{"formula": "Sn2ScTaO6", "sg": "P4/mmm", "xc": "LDA", "remark": "doubtful", "mean electron mass [m_e]": 0.23}
{"formula": "LaAs2FeO6", "sg": "R3m, rhombohedral", "xc": "HSE06", "net moment [μB/atom]": 0.50}
{"formula": "4H-SiC", "sg": "P63mc", "case": "+3% biaxial strain in the (0001) plane, other dimensions held", "observed": "unstrained SiC (4H, P63mc): band gap = 3.1 eV (298 K)", "xc": "GW (G₀W₀@PBEsol)", "computed band gap [eV]": 2.85}
{"formula": "K2SbNbO6", "sg": "Pmm2, orthorhombic", "xc": "PBE", "mean electron mass [m_e]": 0.23}
{"formula": "InSb3S6", "sg": "R3m, rhombohedral", "xc": "PBE+D3(BJ)", "volume [Å³/atom]": 23.2}
{"formula": "tetragonal tungsten silicide", "observed": "a = 3.22, c = 7.87 Å (body-centered tetragonal, X-ray diffraction), density = 9.75 g/cm³ (MoSi2 type (C11b), X-ray density)", "xc": "PBEsol", "lattice constant a [Å]": 3.202, "lattice constant c [Å]": 7.814, "density [g/cm³]": 9.950, "mean distance to the nearest neighbour [Å]": 2.594, "shortest distance from W to its first shell of neighbours [Å]": 2.607, "longest distance from W to its first shell of neighbours [Å]": 2.614}
{"formula": "La4FeRu3Si4", "sg": "I-42m, tetragonal", "xc": "PBEsol", "density [g/cm³]": 6.964, "mean distance to the nearest neighbour [Å]": 2.594, "lattice constant a [Å]": 5.898, "lattice constant c [Å]": 14.08, "mean distance from the Ru site to its 4 nearest neighbours [Å]": 2.406}
{"formula": "InNaO", "sg": "P4/mmm, tetragonal", "xc": "AM05", "density of states within about 0.2 eV of the Fermi level [states/eV per atom]": 0.211, "mean Fermi velocity [10⁵ m/s]": 5.982}
{"formula": "LiLaCdAs2", "sg": "Pmmm, orthorhombic", "xc": "PET-OMat-S (machine-learned potential)", "lowest optical phonon at the zone centre (negative if imaginary) [cm⁻¹]": 40.15}
{"formula": "NaAgClBr", "sg": "R3m, rhombohedral", "case": "(0001) in-plane biaxial strain of +3%", "xc": "MACE-MPA-0 (machine-learned potential)", "energy relative to the unstrained cell [meV/atom]": 4.944, "mean in-plane stress, positive in tension [GPa]": 1.038}
{"formula": "CoB2GeO6", "sg": "R-3, rhombohedral", "xc": "PBE+U", "volume [Å³/atom]": 9.0}
{"formula": "GaAlBi2", "sg": "R3m, rhombohedral", "xc": "r²SCAN", "remark": "doubtful", "density of states within about 0.2 eV of the Fermi level [states/eV per atom]": 0.018}
{"formula": "MgSc2O4", "sg": "I4/mmm, tetragonal", "case": "keeping the MgY2O4 lattice", "xc": "rSCAN", "mean electron mass [m_e]": 0.90}
{"formula": "VWN2", "sg": "P-6m2, hexagonal", "xc": "PBEsol", "energy of formation [eV/atom]": -0.92}
{"formula": "SnReS4", "sg": "P3m1", "xc": "rev-vdW-DF2", "energy of formation [eV/atom]": -0.33}
{"formula": "RuPt", "sg": "R-3m", "case": "+1% biaxial strain in the (0001) plane", "xc": "PBEsol", "remark": "without LO-TO splitting", "top optical phonon [cm-1]": 217}
{"formula": "HfTi3Si4", "sg": "Pm", "case": "-1% biaxial strain in the (001) plane", "xc": "r²SCAN", "computed band gap [eV]": 0.00}
{"formula": "hexagonal cadmium(II) telluride", "observed": "CdTe (F-43m): shear modulus = 14.2 GPa; CdTe (phase not stated): Young's modulus = 35.9 GPa (polycrystal, 77 K, hot-pressed Irtran); CdTe (zincblende, F-43m): hole mass = 0.66 m_e", "xc": "PBE+D3", "hole mass (harmonic mean over directions) [m_e]": 0.172, "shear modulus (Hill average) [GPa]": 12.08, "Young's modulus (Hill average) [GPa]": 32.85, "elastic constant C11 [GPa]": 56.03, "elastic constant C12 [GPa]": 33.12}
{"formula": "RbLiPb2Cl6", "sg": "P4/mmm, tetragonal", "xc": "PET-MAD-S 1.6 (machine-learned potential)", "lowest optical phonon at the zone centre (negative if imaginary) [cm⁻¹]": -165.1}
{"formula": "TlScS2", "sg": "P63/mmc, hexagonal", "case": "(0001) in-plane biaxial strain of +1%", "xc": "PBEsol", "energy relative to the unstrained cell [meV/atom]": 1.469, "mean in-plane stress, positive in tension [GPa]": 1.046}
{"formula": "CoBN2", "sg": "P-6m2, hexagonal", "xc": "rev-vdW-DF2", "volume [Å³/atom]": 10.8}
{"formula": "hcp cadmium metal", "sg": "P63/mmc, hexagonal", "case": "(0001) in-plane biaxial strain of -4.5%", "xc": "r²SCAN", "lowest optical phonon at the zone centre (negative if imaginary) [cm⁻¹]": 32.80}
{"formula": "Nb3B4", "sg": "Immm", "case": "-3% biaxial strain in the (001) plane", "observed": "unstrained Nb3B4 (Immm): volume = 10.97 Å³/atom (diffraction)", "xc": "PBE", "volume [Å³/atom]": 10.1}
{"formula": "Ta3Nb3C2N4", "sg": "P-3m1, trigonal", "xc": "rSCAN", "volume [Å³/atom]": 10.8}